Computed values

When V$_4$K$_3$CsN$_8$ in P$\bar{4}$m2 is calculated with GGA-PBEsol, the volume is 17 Å³ per atom.
When Ni2NdGe2 in I4/mmm, tetragonal is calculated with PET-OMat-S (machine-learned potential), the volume is 17 Å³ per atom.
We ran r²SCAN on lithium indium telluride in Pnnm and found that its volume is 28 Å³ per atom.
When Ag$_2$Au$_5$Zr in I4/mmm is calculated with GGA-PBEsol, the volume is 17 Å³ per atom.
When AlIn2GaN4 in I-4 is calculated with MACE-MPA-0 (machine-learned potential), the volume is 13 Å³ per atom.
We ran r²SCAN on Ga$_3$InN$_2$Sb$_2$ in R3m and found that its volume is 21 Å³ per atom.
We ran HSE06 on BiLa$_2$SbO$_4$Te$_2$ in Amm2 and found that its volume is 21 Å³ per atom.
We ran GGA-PBEsol on FeMnAs in F$\bar{4}$3m and found that its volume is 13 Å³ per atom. As measured, FeMnAs (P4/nmm) has a volume of 14.00 Å³/atom (diffraction).
We ran r²SCAN on Ti2TaCu6 in P6/mmm and found that its volume is 13 Å³ per atom.
We ran r²SCAN on Al$_2$BaGe$_2$ in I4/mmm (remark: doubtful: it relaxed to a cell whose proportions differ from the given one's by over 8%) and found that its volume is 24 Å³ per atom. In the lab, it shows a volume of 23.56 Å³/atom (diffraction).
When Sc2FeRu3C2P2 in Cm is calculated with r²SCAN, the volume is 13 Å³ per atom.
We ran rVV10 on indium monosulfide in R$\bar{3}$m and found that its volume is 27 Å³ per atom. As measured, InS (Pnnm) has a volume of 23.29 Å³/atom (diffraction).
When Tl$_2$LaAcTe$_2$Se$_2$ in P2/m is calculated with GGA-PBEsol, the volume is 35 Å³ per atom.
We ran MACE-MPA-0 (machine-learned potential) on Al16RhCuRu6 in C2/m, monoclinic and found that its volume is 14 Å³ per atom.
When AlInS$_3$ in C2/m is calculated with HSE06+D3, the volume is 24 Å³ per atom.
When Pd$_4$Cu$_2$TiY in Pmm2 is calculated with r²SCAN, the volume is 16 Å³ per atom.
We ran PET-OMat-S (machine-learned potential) on Au$_3$Ba$_4$ in R$\bar{3}$m and found that its volume is 38 Å³ per atom.
When PtPd$_2$Co in R3m is calculated with EAM (force field), the volume is 14 Å³ per atom.
When GaAlAg$_4$Y$_6$ in I4/mmm is calculated with GGA-PBEsol, the volume is 23 Å³ per atom.
When AgZnGaS3 in P1 is calculated with GGA-PBEsol (remark: doubtful: it relaxed to a cell whose proportions differ from the given one's by over 8%), the volume is 21 Å³ per atom.
When MgCd3S4 in P-43m is calculated with GGA-PBEsol, the volume is 24 Å³ per atom.
We ran MS-PBEl on MoTiHf$_6$C$_6$N$_2$ in Imm2 and found that its volume is 12 Å³ per atom.
When HfNiP in P63/mmc is calculated with GGA-PBEsol, the volume is 14 Å³ per atom.
We ran GGA-PBEsol on CuSr$_2$ in I4/mcm and found that its volume is 34 Å³ per atom.